compound	symmetry	case	observed	functional	remark	result
anatase (titanium(IV) oxide)	-	uniaxially strained by +1.6% along [001]	unstrained TiO2 (anatase, I41/amd): highest zone-centre phonon 639 cm⁻¹ (powder, Raman)	r²SCAN	without LO-TO splitting	maximum zone-center phonon frequency (no LO-TO splitting) 638 cm^-1
GeSi3	I-42d	-3% uniaxial strain along [100]	Si0.75Ge0.25 (diamond-type random alloy, Fd-3m): highest zone-centre phonon 502 cm⁻¹ (film, 300 K, Raman scattering)	PBEsol	without LO-TO splitting	maximum zone-center phonon frequency (no LO-TO splitting) 497 cm^-1
α-quartz silicon(IV) oxide	P3₂21	-	volume 12.62 Å³/atom (diffraction)	LDA	-	V/N 12.2 Å^3/atom
orthorhombic Rh₂Ni₂Mg₃In	Fmmm	biaxially strained by +1.5% in the (100) plane	-	r²SCAN	-	longest Rh–neighbour distance in the first coordination sphere 2.695 angstrom; strain along the (100) plane normal -1.399 %
tetragonal RbSr₂Ca₃	P4/mmm	-	-	PBEsol	-	electronic density of states near the Fermi level (within about 0.2 eV) 1.096 states/eV per atom; shear modulus (VRH average) 6.22 GPa; E_Hill 15.75 GPa; elastic stiffness constant C11 25.00 GPa; elastic stiffness constant C12 -0.31 GPa; elastic stiffness constant C13 8.83 GPa
cubic TiAuGa	F4̄3m	-	-	TASK	-	m_e* 0.87 m_0
C15 TiCo2	Fd-3m	-	volume 12.55 Å³/atom (diffraction)	r²SCAN	-	V/N 11.9 Å^3/atom
tetragonal CaRuGa₂	P4/mmm	-	-	HSE06	-	compression modulus 91 GPa
Bi3O4Br	P4/mmm	-	-	GW (G₀W₀@r2SCAN)	-	strong optical absorption onset E_onset at 10 μm⁻¹ 3.825 eV; reflectance R at λ = 589 nm 18.66 %; refractive index at a wavelength of 589 nm 2.521; optical extinction coefficient at a wavelength of 589 nm 0.000; refractive index at a wavelength of 193 nm 2.658; optical extinction coefficient at a wavelength of 193 nm 1.553
tetragonal Cs₂SI₄	I4/mmm	-	-	r2SCAN+D4	-	V/N 50.7 Å^3/atom
tetragonal ScY₃Ag₂	P4/mmm	-	-	SG4	-	E_f -0.19 eV per atom
monoclinic ZrSe₂Br₂	C2/m	biaxially strained by -2.4% in the (001) plane	-	r2SCAN+D3(BJ)	-	lowest zone-center optical phonon frequency (negative if imaginary) 59.97 cm^-1
tetragonal BaAg₃In	I4mm	-	-	HSE06	without LO-TO splitting	maximum zone-center phonon frequency (no LO-TO splitting) 148 cm^-1
monoclinic Na₂LiTl₂Br₅	C2/m	-	-	PBEsol	-	one-third of the trace of the high-frequency dielectric tensor 3.987; long-wavelength index of refraction (isotropic average) 1.997
MgMo2O4	Fd-3m	at 9 GPa	-	HSE06	-	lowest zone-center optical phonon frequency (negative if imaginary) -729.0 cm^-1
Mg3Pd4Al2	P-3m1	-	-	PBEsol	-	electronic density of states near the Fermi level (within about 0.2 eV) 0.375 states/eV per atom